Calculated properties

DFT-r2SCAN predicts that the (10-10) surface of hexagonal Zr6GeSb2 (space group P-62m) (thickness t = 13.0 Å) has a workfunction of 3.74 eV. DFT-HSE06 gives the (0001) surface of 9R metallic lithium (thickness t = 5.0 Å) a computed energy gap of 0.00 eV. Experimentally, bulk Li (R-3m) has a band gap of 0 eV (a metal, no gap). DFT-r2SCAN gives the (010) surface of orthorhombic Ca3Mg2In3 (space group Immm) (thickness t = 12.3 Å) a workfunction of 3.32 eV. DFT-PBEsol predicts that Nb replacing Sc (Nb_Sc) in cubic YScPt2 (space group Fm-3m) (substitution level 1/8) has a substitution energy of 2.22 eV.